Calculated properties

Cr3Si-type Nb3Sb, 9 GPa by MACE-MPA-0 (machine-learned potential) → V/N 18.1 Å³ per atom [measured: Nb3Sb (Pm-3n) at ambient pressure: volume = 18.24 Å³/atom (diffraction)]
2H-SiC (space group P63mc), -2.25% biaxial strain in the (10-10) plane by GFN1-xTB (tight binding) → V/N 10.9 Å³ per atom [measured: unstrained SiC (P63mc): volume = 10.34 Å³/atom (diffraction)]
scandium bromide ScBr3 (space group Pm-3m, no. 221) by DFT-PBEsol → V/N 35.7 Å³ per atom
CsCl-type CsBr (space group Pm-3m, no. 221) by PET-OMAD-S (machine-learned potential) → V/N 38.1 Å³ per atom
C (space group Fd-3m, no. 227) by DFT-r2SCAN → V/N 5.7 Å³ per atom [measured: volume = 5.67 Å³/atom (diffraction)]
Nb-Re compound NbRe2 (space group P-3m1, no. 164) by DFT-PBEsol → V/N 15.4 Å³ per atom
CaF2-type PtGa2 by DFT-r2SCAN → V/N 17.4 Å³ per atom [measured: volume = 17.21 Å³/atom (diffraction)]
SnGeO4 (space group Cmmm, no. 65) by DFT-PBE → V/N 11.4 Å³ per atom